MgV₃N₄ (R3̄m) by r2SCAN → average volume per atom 9.1 Å3/atom
LiSc₂CF₃ (P6₃/mmc) by r2SCAN → average volume per atom 11.7 Å3/atom
NaBi₂H₂I (P3̄m1) by LDA → average volume per atom 26.2 Å3/atom
SrTeO3 (P21/c) by r2SCAN → average volume per atom 17.4 Å3/atom [observed: SrTeO3 (C2): volume = 17.89 Å³/atom (295 K, diffraction)]